DFT (PBEsol) gives LiSr3Be3B3O9F4 (R3m) a calculated largest E_g near the Fermi energy of 4.953 eV and a calculated HOMO-LUMO gap of 4.953 eV.
HSE06 hybrid DFT predicts that Te_S (site 1 of 4) in triclinic K₄PdP₂S₈ (P-1) (12.5% Te doping) has a calculated largest E_g near the Fermi energy of 2.490 eV and a calculated HOMO-LUMO gap of 2.490 eV.
r2SCAN meta-GGA predicts that Si_Ga (site 1 of 2) in orthorhombic Ga₃Al₅As₈ (Pmm2) (site fraction 1/6) has a calculated largest E_g near the Fermi energy of 1.333 eV and a calculated HOMO-LUMO gap of 0.000 eV.
HSE06 hybrid DFT gives Zn_Ag in tetragonal AgAl₃As₂Te₂ (P-4m2) (site fraction 1/4) a calculated largest E_g near the Fermi energy of 1.525 eV and a calculated HOMO-LUMO gap of 0.000 eV.
HSE06 hybrid DFT gives Se_I (site 3 of 3) in triclinic Ba₄PI₅ (P-1) (site fraction 1/15) a calculated largest E_g near the Fermi energy of 1.271 eV, a calculated HOMO-LUMO gap of 1.201 eV, a net spin magnetic moment per cell of 1 μ_B and a maximum atom-resolved spin moment of 0.705 μ_B.
RS-DDH predicts that V_Se× in hexagonal SnSSe (P6₃mc) (supercell size: 24 atoms) has a calculated largest E_g near the Fermi energy of 0.961 eV and a calculated HOMO-LUMO gap of 0.961 eV. Experimentally, SnSSe (alloy, P-3m1) has a band gap of 1.59 eV (nanostructure, diffuse reflectance).
DD-RSH-CAM predicts that Zr substituting for Ti in PbTi2SnO6 (Amm2) (1 in 8) has a calculated largest E_g near the Fermi energy of 3.502 eV and a calculated HOMO-LUMO gap of 3.502 eV.
HSE06 hybrid DFT predicts that SrBeAsH (P4/nmm) has a calculated largest E_g near the Fermi energy of 1.718 eV and a calculated HOMO-LUMO gap of 1.718 eV.
r2SCANh predicts that Pt_Zn (6-fold site) in tetragonal Zn₂TiO₄ (P4₃22) (site fraction 1/8) has a calculated largest E_g near the Fermi energy of 2.231 eV and a calculated HOMO-LUMO gap of 2.231 eV. As measured, undoped Zn2TiO4 (cubic inverse spinel, Fd-3m) has an optical gap of 3.44 eV (direct Tauc plot, phase assigned within multiphase powder, diffuse reflectance Tauc plot).
HSE06 hybrid DFT gives Bi_Ca in tetragonal Sr₃CaF₈ (I4/mmm) (site fraction 1/4) (remark: doubtful: the run may have ended in a false, metastable or unconverged electronic or spin state) a calculated largest E_g near the Fermi energy of 6.393 eV and a calculated HOMO-LUMO gap of 0.000 eV.
TASK predicts that V_Se× (site 2 of 3) in trigonal Al₂Se₃ (P3m1) (supercell size: 45 atoms) has a calculated largest E_g near the Fermi energy of 1.583 eV and a calculated HOMO-LUMO gap of 1.583 eV. As measured, undoped Al2Se3 (wurtzite, P63mc) has a band gap of 3.1 eV (298 K).
HSE06 hybrid DFT predicts that V_S× in cubic Sc₂MnS₄ (Fd-3m) (supercell size: 28 atoms) (remark: not the ground state; doubtful: the moment doesn't fit the electron count, so bands are partly filled on this k-mesh) has a calculated largest E_g near the Fermi energy of 1.952 eV, a calculated HOMO-LUMO gap of 0.000 eV, a net spin magnetic moment per cell of 18.5 μ_B and a maximum atom-resolved spin moment of 4.467 μ_B.
HSE06 hybrid DFT gives As_Sn in ilmenite-type ZnSnO₃ (site fraction 1/8) a calculated largest E_g near the Fermi energy of 3.041 eV and a calculated HOMO-LUMO gap of 0.000 eV. Experimentally, undoped ZnSnO3 (R-3) has a band gap of 3.7 eV (powder, optical absorption).
HSE06 hybrid DFT predicts that F substituting for O (site 5 of 5) in U3H2O10 (P-1) (1 in 20) (remark: doubtful) has a calculated largest E_g near the Fermi energy of 2.370 eV.
r2SCAN+rVV10+SOC gives As_Te (site 1 of 2) in monoclinic Cu₂Al₂STe₃ (C2) (site fraction 1/12) a calculated largest E_g near the Fermi energy of 1.313 eV and a calculated HOMO-LUMO gap of 0.000 eV.
r2SCAN+SOC gives Se_S (site 2 of 3) in wurtzite-stannite Ag₂HgSnS₄ (site fraction 1/16) a calculated largest E_g near the Fermi energy of 0.340 eV and a calculated HOMO-LUMO gap of 0.340 eV. As measured, undoped Ag2HgSnS4 (wurtzite-stannite, Pmn21) has a band gap of 1.32 eV.
DSH predicts that V_Cl× (site 1 of 2) in rhombohedral Na₂LiScCl₆ (R3) (supercell size: 40 atoms) has a calculated largest E_g near the Fermi energy of 4.778 eV, a net spin magnetic moment per cell of 1 μ_B and a maximum atom-resolved spin moment of 0.524 μ_B.
HSE06 hybrid DFT predicts that V_Al× in a sheet of AlGeTe₃ (supercell size: 40 atoms) (remark: doubtful) has a calculated largest E_g near the Fermi energy of 1.193 eV and a net spin magnetic moment per cell of 3 μ_B.
r2SCAN meta-GGA gives Bi_Si (site 2 of 3) in monoclinic Ge₅Si₃ (Pm) (site fraction 1/24) a calculated largest E_g near the Fermi energy of 0.290 eV and a calculated HOMO-LUMO gap of 0.000 eV.
B3PW91 gives hexagonal BaNiO₃ (P6₃mc) a calculated largest E_g near the Fermi energy of 3.315 eV and a calculated HOMO-LUMO gap of 3.315 eV.
HSE06 hybrid DFT gives Cl substituting for Se (site 1 of 2) in CuBSe2 (Pna21) (1 in 16) a calculated largest E_g near the Fermi energy of 0.887 eV, a calculated HOMO-LUMO gap of 0.738 eV, a net spin magnetic moment per cell of 1 μ_B and a maximum atom-resolved spin moment of 0.167 μ_B.
DFT (PBEsol) gives tetragonal K₂Ca₂PAs (P4mm) a calculated largest E_g near the Fermi energy of 1.542 eV and a calculated HOMO-LUMO gap of 1.542 eV.
HSE06 hybrid DFT predicts that V_Al× (site 3 of 4) in monoclinic InAl₂Sb₃ (Pm) (supercell size: 24 atoms) has a calculated largest E_g near the Fermi energy of 0.947 eV and a calculated HOMO-LUMO gap of 0.000 eV.
HSE06 hybrid DFT gives Re_Ta in wolframite-type ScTaO₄ (site fraction 1/4) a calculated largest E_g near the Fermi energy of 2.001 eV, a calculated HOMO-LUMO gap of 1.801 eV and a net spin magnetic moment per cell of 2 μ_B.
vdW-DF gives Sn_Ge in chalcopyrite-type ZnGeP₂ (site fraction 1/16) a calculated largest E_g near the Fermi energy of 1.334 eV and a calculated HOMO-LUMO gap of 1.334 eV. In the lab, undoped ZnGeP2 (I-42d) shows a band gap of 2.2 eV.
HSE06 hybrid DFT predicts that monoclinic Sc₄Al₃N₇ (C2/m) has a calculated largest E_g near the Fermi energy of 1.764 eV and a calculated HOMO-LUMO gap of 1.764 eV.
GAM predicts that β-FeB₄O₇ has a calculated largest E_g near the Fermi energy of 1.987 eV and a calculated HOMO-LUMO gap of 0.000 eV.
DD-r2SCANH predicts that Rh_Zr in cubic La₂Zr₂O₇ (Fd-3m) (site fraction 1/8) (remark: doubtful) has a calculated largest E_g near the Fermi energy of 2.850 eV.
r2SCAN meta-GGA predicts that rhombohedral La₂O₃ (R-3) has a calculated largest E_g near the Fermi energy of 4.057 eV and a calculated HOMO-LUMO gap of 4.057 eV. As measured, La2O3 (hexagonal, P-3m1) has a band gap of 5.8 eV.
r2SCANh gives triclinic Li₃IrO₄ (P-1) a calculated largest E_g near the Fermi energy of 1.829 eV, a calculated HOMO-LUMO gap of 1.829 eV and a maximum atom-resolved spin moment of 0.951 μ_B.
HISS gives Ga2Al5As2Sb5 (R3m) a calculated largest E_g near the Fermi energy of 1.259 eV and a calculated HOMO-LUMO gap of 1.259 eV.
TM predicts that HfSnO4 (Pmmm) has a calculated largest E_g near the Fermi energy of 2.285 eV and a calculated HOMO-LUMO gap of 2.285 eV.